Simulation summary

When InGaZnO4 in R3m is calculated with DD-r2SCANH+SOC, the calculated band gap E_g is 4.01 eV. Experiment gives InGaZnO4 (phase not stated) a band gap of 3.4 eV.
We ran hybrid DFT (HSE06) on Rb2Ag2TiSe4 in C222, #21 and found that its calculated band gap E_g is 2.16 eV.
When WCu4 in I4/m, #87 is calculated with DFT (r2SCAN), the calculated band gap E_g is 0.00 eV.
We ran DFT (r2SCAN) on zinc-blende magnesium telluride (-1% uniaxial strain along [001]) and found that its calculated band gap E_g is 3.09 eV. In the lab, unstrained MgTe (F-43m) shows a band gap of 3.6 eV.
When LiYTe2 in P-3m1, #164 is calculated with SCAN+rVV10, the calculated band gap E_g is 1.22 eV.
When Cd2ZnS3 in Imm2, #44 is calculated with HSE06@PBE, the calculated band gap E_g is 2.32 eV.
When TiCo2In in Fm-3m, #225 (on the lattice of HfCo2In) is calculated with PBEsol+SOC, the calculated band gap E_g is 0.00 eV.
We ran DFT-PBEsol on RbCrS2 in R3m, #160 (-2% biaxial strain in the (10-10) plane) and found that its calculated band gap E_g is 0.90 eV.
When Al4PAs2Sb in I-42m, #121 is calculated with r2SCAN+SOC, the calculated band gap E_g is 1.44 eV.
When Zn4STe3 in R3m, #160 is calculated with PBE0, the calculated band gap E_g is 2.03 eV.
We ran vdW-DF-C09 on CrAu4 in C2/m, #12 (+1.5% biaxial strain in the (001) plane) and found that its calculated band gap E_g is 0.00 eV.
We ran hybrid DFT (HSE06) on ZrTiO4 in I-4m2 and found that its calculated band gap E_g is 3.74 eV. Measurements on ZrTiO4 (alloy, Pbcn) find a band gap of 3.65 eV (diffuse reflectance at room temperature).
When HfReSn2S8 in C2/m is calculated with DFT (r2SCAN), the calculated band gap E_g is 0.00 eV.
We ran DFT (r2SCAN) on V6WSn in Pm-3, #200 (on the lattice of V6WGe) and found that its calculated band gap E_g is 0.00 eV.
When Ga5C3N in P63mc is calculated with GW (G₀W₀@HSE06), the calculated band gap E_g is 1.48 eV.
When SbGa2B2P5 in R3m, #160 (at 1.5 GPa) is calculated with hybrid DFT (HSE06), the calculated band gap E_g is 0.00 eV.